Crystal	Symmetry	System	Method	Remark	Calculated band gap [eV]	measured
SrSc2PbO6	P4/mmm	under 2 GPa pressure	GGA-PBEsol	-	0.00	-
Nb3WS8	Cmmm	under 6 GPa pressure	LDA	-	0.00	-
W2Si3Ge	Amm2	-	rSCAN	-	0.00	-
ordered Ga0.5Al1.5BP3	Cm	-4.5% biaxial strain in (100), no Poisson relaxation	GGA-PBE	-	0.55	-
cubic perovskite KMgF3	Pm-3m	+3.6% biaxial strain in the (001) plane, other dimensions held	GGA-PBE	-	6.48	-
Ga2AlSb3	P3m1	ordered P3m1 structure with 17% unlike-atom pairs	r2SCANh	-	0.89	-
SbVS4	P-6m2	with the lattice vectors of SbNbS4	r2SCAN+rVV10	-	0.00	-
RuVO4	P21/c	on the lattice of RuNbO4	GGA-PBE	-	0.00	-
ordered Ta0.5Nb0.5Al3	C2/m	under 8 GPa pressure	GGA-PBEsol	-	0.00	-
In2O2ClBr	Pmm2	+2.25% shear strain between [100] and [001]	GW (G₀W₀@PBE)	-	3.63	-
AlN	Fm-3m	at 10 GPa	GW (G₀W₀@PBE)	-	6.36	AlN (wurtzite, P63mc) at ambient pressure: band gap = 6.1 eV (0 K)
ordered Cd0.5Mg0.5O	P3m1	-	PBE0@PBE	-	2.85	-
W2TeO9	P-3m1	-	GGA-PBEsol	-	1.75	-
TiSi2-type RuAl2	-	+1% [100] uniaxial strain	r2SCAN0	-	1.40	unstrained RuAl2 (Fddd): band gap = 0.3 eV (polycrystal, 95% dense, Arrhenius fit of resistivity above 500 K)
HfTiPt2S8	C2/m	-	HSE	-	1.14	-
Ba2LaNbO6	C2/m	-1.5% [001] uniaxial strain	HSE06@PBE	-	4.98	-
KInBr2	P-3m1	-	HSE06@PBE	-	3.47	-
NaLi2CuTiSe4	P-42m	-2% biaxial strain in the (001) plane	LDA	-	1.50	-
MnVNP	Cc	+1.6% biaxial strain in the (001) plane, other dimensions held	rev-vdW-DF2	-	0.00	-
T2-Mo5B2Si	-	under 5 GPa pressure	GGA-PBEsol	-	0.00	Mo5B2Si (Mo5B2Si type (T2 phase), I4/mcm) at ambient pressure: band gap = 0 eV (a metal, no gap)
ordered PbHf0.5Ti0.5O3	P4mm	-	GW (G₀W₀@PBE)	doubtful: differences from other cells or methods may come from unequal k-meshes, smearings or other settings	3.56	-
SrGeCO	P3m1	-	rSCAN	-	0.00	-
In3P2As	P3m1	-	HSE06@PBE	-	0.89	-
ordered Rb0.5Li0.5TaO3	Fm-3m	under 10 GPa pressure	HSE06@PBE	-	4.09	-